{"formula": "Ba2HfO4", "sg": "Pbam", "xc": "hybrid DFT (HSE06)", "theoretical smallest direct gap [eV]": 4.492}
{"formula": "CaSc2ZrO6", "sg": "R3", "case": "pressure: 7.5 GPa", "xc": "hybrid DFT (HSE06)", "theoretical smallest direct gap [eV]": 6.259}
{"formula": "BSi2As", "sg": "I-42d", "case": "at 3 GPa", "xc": "hybrid DFT (HSE06)", "theoretical smallest direct gap [eV]": 0.571}
{"formula": "Mg4SSe2Te", "sg": "P-4m2", "xc": "hybrid DFT (HSE06)", "theoretical smallest direct gap [eV]": 3.037}
{"formula": "Mg2SSe", "sg": "R-3m", "case": "(0001) in-plane biaxial strain of -3%", "xc": "BEEF-vdW", "theoretical smallest direct gap [eV]": 2.804}
{"formula": "Ca2ZnAsSb", "sg": "Cmc21", "xc": "hybrid DFT (HSE06)", "theoretical smallest direct gap [eV]": 1.174}
{"formula": "K2AgSbO4", "sg": "I-4", "xc": "DD-r²SCANH", "theoretical smallest direct gap [eV]": 3.863}
{"formula": "half-Heusler ZrIrSb", "case": "ε_biax = -3.6% in the (001) plane, all other strains zero", "lab value": "unstrained ZrIrSb (F-43m): smallest direct gap = 1.9 eV (powder, diffuse reflectance)", "xc": "mBJ", "theoretical smallest direct gap [eV]": 2.523}
{"formula": "SnPb3F4Br4", "sg": "Cm", "case": "-1.6% [010] uniaxial strain", "xc": "DD-RSH-CAM+SOC", "theoretical smallest direct gap [eV]": 3.472}
{"formula": "ZnAl2Se4", "sg": "P-42m", "case": "+1.5% uniaxial strain along [110], other dimensions held", "lab value": "unstrained ZnAl2Se4 (I-4): band gap = 3.52 eV (13 K, optical energy gap)", "xc": "DFT (LDA)", "theoretical smallest direct gap [eV]": 1.984}
{"formula": "aluminum antimonide", "case": "(110) in-plane biaxial strain of +2.4%", "lab value": "unstrained AlSb (F-43m): smallest direct gap = 2.22 eV (300 K)", "xc": "hybrid DFT (HSE06)", "theoretical smallest direct gap [eV]": 1.695}
{"formula": "geikielite (magnesium titanate)", "sg": "R-3", "lab value": "band gap = 3.7 eV (298 K)", "xc": "hybrid DFT (HSE06)", "theoretical smallest direct gap [eV]": 5.393}
{"formula": "manganese metasilicate", "sg": "R-3", "xc": "HISS", "theoretical smallest direct gap [eV]": 6.778, "largest spin moment on one atom [μB]": 4.349}
{"formula": "Cd2SrBr6", "sg": "P-62m", "xc": "hybrid DFT (HSE06)", "theoretical smallest direct gap [eV]": 2.171}
{"formula": "Cd2Si2P3Sb", "sg": "C2", "xc": "HISS", "theoretical smallest direct gap [eV]": 1.743}
{"formula": "Ba2CaF6", "sg": "Immm", "case": "at the lattice parameters of Ba2PbF6", "xc": "r²SCAN+rVV10", "theoretical smallest direct gap [eV]": 6.967}
{"formula": "Na7SbO6", "sg": "R3", "xc": "hybrid DFT (HSE06)", "theoretical smallest direct gap [eV]": 3.680}
{"formula": "CdAgCl3", "sg": "P-31m", "case": "at the lattice parameters of MgAgCl3", "xc": "evGW0@r²SCAN", "theoretical smallest direct gap [eV]": 4.598}
{"formula": "Mg5ZnTe6", "sg": "P-31m", "case": "+2% [0001] uniaxial strain", "xc": "HISS+SOC", "theoretical smallest direct gap [eV]": 0.555, "energy relative to the unstrained cell [meV/atom]": 2.834, "uniaxial stress, positive in tension [GPa]": 1.772}
{"formula": "In3Al2P3As2", "sg": "R3m", "case": "at 6 GPa", "xc": "hybrid DFT (HSE06)", "theoretical smallest direct gap [eV]": 1.843}
{"formula": "β-SrBr2", "sg": "Fm-3m", "xc": "revPBE0", "theoretical smallest direct gap [eV]": 6.533}
{"formula": "2H-tungsten disulfide", "sg": "P63/mmc", "case": "(0001) in-plane biaxial strain of +0.75%", "lab value": "unstrained WS2 (P63/mmc): smallest direct gap = 1.98 eV (300 K, A exciton transition energy, exciton binding not added)", "xc": "HSE06+D3(BJ)", "theoretical smallest direct gap [eV]": 2.133}
{"formula": "gallium trichloride", "sg": "P-1", "case": "pressure: 1.5 GPa", "xc": "DD-r²SCANH+SOC", "theoretical smallest direct gap [eV]": 6.968}
{"formula": "CsNaSe", "sg": "P-6m2", "case": "at the lattice parameters of CsNaS", "xc": "MS-B86bl", "theoretical smallest direct gap [eV]": 2.499}
{"formula": "YBrCl2", "sg": "P1", "xc": "N12-SX", "theoretical smallest direct gap [eV]": 5.712}
{"formula": "BaMgO2", "sg": "P3121", "xc": "hybrid DFT (HSE06)", "theoretical smallest direct gap [eV]": 4.895}
{"formula": "Ba2LaTaO6", "sg": "R-3", "case": "(0001) in-plane biaxial strain of -1%", "xc": "HSEsol", "theoretical smallest direct gap [eV]": 5.172}
{"formula": "Cd4HgSSe4", "sg": "R3m", "case": "(0001) in-plane biaxial strain of +1.6%", "xc": "DFT (LDA)", "theoretical smallest direct gap [eV]": 0.172}
{"formula": "GaAsO4", "sg": "C2221", "xc": "hybrid DFT (HSE06)", "theoretical smallest direct gap [eV]": 5.323}
{"formula": "Ag2HgGeS3Te", "sg": "Cm", "xc": "evGW0@r²SCAN", "remark": "doubtful", "theoretical smallest direct gap [eV]": 0.772}
{"formula": "GaSc2In3N6", "sg": "P3m1", "xc": "hybrid DFT (HSE06)", "theoretical smallest direct gap [eV]": 2.559}
{"formula": "Mg2ZnN2", "sg": "I4/mmm", "xc": "mBJ", "theoretical smallest direct gap [eV]": 1.418}